How well do first-principles methods describe HgCr2S4 (Fd-3m)?

### Debye temperature
| source | value | notes |
|---|---|---|
| lab | 240 K | calorimetric, low-temperature specific heat |
| r2SCAN | 315 K | calculated |

### Band gap
| source | value | notes |
|---|---|---|
| lab | 1.4 eV | optical gap, spinel, 298 K |
| optB86b-vdW | 0.00 eV | calculated |
| HSE06 | 1.00 eV | calculated |
| vdW-DF2 | 0.00 eV | calculated |
| r2SCAN | 0.42 eV | calculated |
| PBEsol with ACBN0's U's, on the r2SCAN structure | 1.05 eV | calculated |
| PBEsol | 0.00 eV | calculated |
| r2SCAN0, on the r2SCAN structure | 1.93 eV | calculated |
| G0W0 from HSE06 with spin-orbit coupling, on the r2SCAN structure | 1.41 eV | calculated |
| BLYP | 0.00 eV | calculated |
| r2SCAN0 | 1.95 eV | calculated |
| AM05 | 0.00 eV | calculated |
| PBE0 | 1.67 eV | calculated |
| optB88-vdW | 0.00 eV | calculated |
| PBE | 0.00 eV | calculated |

### Electronic dielectric constant
| source | value | notes |
|---|---|---|
| lab | 7 | normal cubic spinel, ceramic, 300 K, far-infrared reflectivity fit |
| lab | 8.5 | far-infrared spectra |
| lab | 7.4 | far-infrared spectra |
| HSE06 | 8.37 | calculated |
| r2SCAN and HSE06 | 8.37 | calculated |
| r2SCAN shifted to the HSE06 gap | 8.68 | calculated |

### Density
| source | value | notes |
|---|---|---|
| lab | 5.32 g/cm³ | spinel |
| PBEsol | 5.469 g/cm³ | calculated |
| PBE | 5.205 g/cm³ | calculated |
| r2SCAN+rVV10 | 5.33 g/cm³ | calculated |
| r2SCAN | 5.27 g/cm³ | calculated |